Computed values

According to GGA-PBEsol, GeSi3O8 in P2/m (+2% biaxial strain in the (010) plane, other dimensions held) has a calculated bandgap of 3.4 eV.

At the HSE06@PBE level, LaBiO3 in R3c (-1% uniaxial strain along [0001]) shows a calculated lowest direct bandgap of 4.442 eV.

According to GGA-PBEsol, rhombohedral ScIn3O6 in R3, No. 146 (-1% uniaxial deformation along [11-20]) has an electron band mass of 0.27 m_e.

At the PET-OMat-S (machine-learned potential) level, HfZn2Al in P4/mmm shows a K_0 of 102 GPa.

According to PET-MAD-S 1.6+D3(BJ) (machine-learned potential), trigonal GaY3N4 in P3m1, No. 156 (remark: doubtful: it relaxed to a cell whose proportions differ from the given one's by over 8%) has a mean atomic volume of 16 Å^3/atom.

At the PBE0@PBE level, a 2D sheet of In3Se2S (remark: doubtful) shows a CBM depth below vacuum of 3.8 eV.

At the r²SCAN level, maricite-type NaMnPO4 (under biaxial strain of -1.5% in the (100) plane) (remark: not the ground state) shows a mean atomic volume of 12 Å^3/atom. Experimentally, unstrained NaMnPO4 (Pnma) has a volume of 11.46 Å³/atom (diffraction).

According to r2SCAN+rVV10, orthorhombic WS2 in Pmn2_1, No. 31 has an average DOS within approximately ±0.4 eV of the Fermi level of 0.272 states/eV per atom.

At the GGA-PBEsol level, rhombohedral SiGe in R-3m, No. 166 (+1% biaxial strain parallel to (0001), zero out-of-plane strain) (remark: without LO-TO splitting) shows a highest phonon wavenumber at q = 0 (without LO–TO splitting) of 462 1/cm. In experiments on Si0.5Ge0.5 (diamond-type random alloy, Fd-3m), the highest zone-centre phonon is 490 cm⁻¹ (film, 300 K, Raman scattering).

At the PBE+D3 level, monoclinic BiSb3Se4Te2 in Pm, No. 6 (under biaxial strain of +3% in the (001) plane) shows a calculated lowest direct bandgap of 0.211 eV.

At the MACE-MPA-0 (machine-learned potential) level, rhombohedral LiSbO2 in R-3m, No. 166 shows a Voigt–Reuss–Hill shear modulus of 17.70 GPa, an E_Hill of 49.43 GPa, an elastic tensor component C11 of 125.2 GPa, an elastic tensor component C12 of 85.56 GPa, an elastic tensor component C13 of 52.35 GPa and an elastic tensor component C33 of 101.6 GPa.

According to PBE+U, Fe2TiO4 in I41/amd has an E_form of -2.4 eV atom⁻¹. In the lab, Fe2TiO4 (alloy, Fd-3m) shows a formation enthalpy of -1491 kJ/mol (298.15 K, assessed from experimental phase-equilibrium data).

At the PET-OMat-S (machine-learned potential) level, orthorhombic Pd4GeSi3 in Cmc2_1, No. 36 shows a min. optical phonon freq. at Γ (imag. as negative) of 68.62 1/cm.

At the GGA-PBE level, CsInPb2F6 in R3 shows a theoretical density of 5.708 g/cm³, a mean nearest-neighbour (NN) spacing of 2.491 angstrom, a unit-cell edge length a of 6.967 angstrom and an average of the 6 shortest interatomic distances from the In site of 2.854 angstrom.

At the r²SCAN level, monoclinic TaNbP2O10 in Pm, No. 6 shows a mean atomic volume of 13 Å^3/atom.

At the HSE06 level, a 2D sheet of AuGaBr4 (constrained to the AgGaBr4 lattice) shows a calculated bandgap of 1.9 eV.